{"compound": "K2Hg3Ge2Se8", "space_group": "Aea2", "method": "r2SCAN+rVV10", "E_f [eV/atom]": -0.6}
{"compound": "Mg7MnTa16O48", "space_group": "Fmmm", "method": "HSE", "remark": "the magnetic order is undecided", "net magnetization [μ_B/atom]": 0.1}
{"compound": "Zn2Sn2Sb3P(001) surface", "space_group": "C2", "method": "r²SCAN", "specific surface energy [J m-2]": 0.5}
{"compound": "Ce6YO12", "space_group": "R-3", "method": "r²SCAN", "remark": "the magnetic order is undecided", "maximum on-site magnetic moment [μ_B]": 0.48, "magnetization [T]": 0.12, "FM stabilisation energy against the most favourable competing order [meV per magnetic atom]": 4}
{"compound": "Sn15CH64", "space_group": "P1", "method": "rev-vdW-DF2", "net magnetization [μ_B/atom]": 0.0}
{"compound": "V72Ge23AsN24", "space_group": "Fmm2", "system": "no spin", "method": "r²SCAN", "calculated electronic band gap [eV]": 0.0}
{"compound": "Pr2ErSi2(101) surface", "space_group": "P4/mbm", "method": "r²SCAN", "specific surface energy [J m-2]": 1.3}
{"compound": "Heusler PrAg2In", "method": "r²SCAN", "atomic volume [Å³/atom]": 23, "measured": "volume 22.13 Å³/atom (diffraction)"}